Computed values

PBE predicts that In6Al2N7Sb in Cm, #8 has an enthalpy of formation of 0.01 eV/atom.
WC predicts that α-SnO in P4/nmm (+1.2% biaxial strain in the (001) plane) (remark: doubtful: the gap is so narrow that the bands may be crossed or inverted) has a computed energy band gap of 0.11 eV. As measured, unstrained SnO (P4/nmm) has a band gap of 0.7 eV.
LDA predicts that AgVTe2 in R-3m, #166 (at the lattice parameters of AgSbTe2) has a total magnetic moment per atom of 0.53 μB/atom.
PET-OMAD-S (machine-learned potential) gives Ta2Nb3C5 in Immm (+1.5% uniaxial strain along [100]) a mean atomic volume of 11.1 Å3/atom.
MACE-MPA-0 (machine-learned potential) gives Pt2Si3 in P6_3/mmc, #194 ((0001) in-plane biaxial strain of -1.5%) a lowest ω_opt(Γ) (< 0 if imaginary) of 43.97 1/cm.
MACE-MPA-0 (machine-learned potential) gives InB3P4 in P-43m, #215 (at the lattice parameters of GaB3P4) a shear modulus (VRH average) of 54.42 GPa, a Young's modulus E in the Hill approximation of 148.0 GPa, a second-order elastic constant C11 of 221.8 GPa, a second-order elastic constant C12 of 153.3 GPa, a second-order elastic constant C44 of 74.22 GPa and a Poisson's ratio (Hill) of 0.360.
PBEsol predicts that TiSi2O6 in C2, #5 ((100) in-plane biaxial strain of -1%) (remark: without LO-TO splitting) has a maximum zone-center phonon frequency (no LO-TO splitting) of 1084 1/cm.
PET-OMat-S (machine-learned potential) gives K2TlScBr6 in Fm-3m, #225 (external pressure of 8 GPa) a mean atomic volume of 30.4 Å3/atom.